Compound  Space group  Case  Method  Mean atomic volume [Å^3/atom]  expt.
10H-SZn  -  relaxed from P63mc polymorph 1  Stillinger-Weber (force field)  19.7  volume 19.76 Å³/atom (10-layer polytype, diffraction)
AuSbSe₂  P3m1, no. 156  -  PET-OMAD-S (machine-learned potential)  28.9  -
Si2GeO6  C222  -1% biaxial strain in the (001) plane  LDA  14.3  -
As₄B₈NSb₃  P3m1, no. 156  -  PBEsol  14.4  -
Ag₆GaSn  Pmm2, no. 25  biaxially strained by +3% in the (001) plane  PBEsol  17.7  -
O₆SnSr₂Zr  P4/mmm, no. 123  -  CHGNet 0.3.0+D3(BJ) (machine-learned potential)  14.1  -
CGe₄Si₃Sn₂  Imm2, no. 44  biaxially strained by +1% in the (001) plane  r2SCAN  21.6  -
Ge₂N₄Si  P2₁/m, no. 11  +1% [001] uniaxial strain  PET-MAD-S 1.6 (machine-learned potential)  11.7  -
TmFe4Al8  I4/mmm  -  PBE  14.5  -
Cu₅NiSn₂  Pmm2, no. 25  +1.2% [001] uniaxial strain  PET-OMat-S (machine-learned potential)  14.2  -
Cd₂HgS₂Se  P3m1, no. 156  -  PET-OMat-S (machine-learned potential)  27.6  -
BBi₂In  R3m, no. 160  -  PBEsol  26.4  -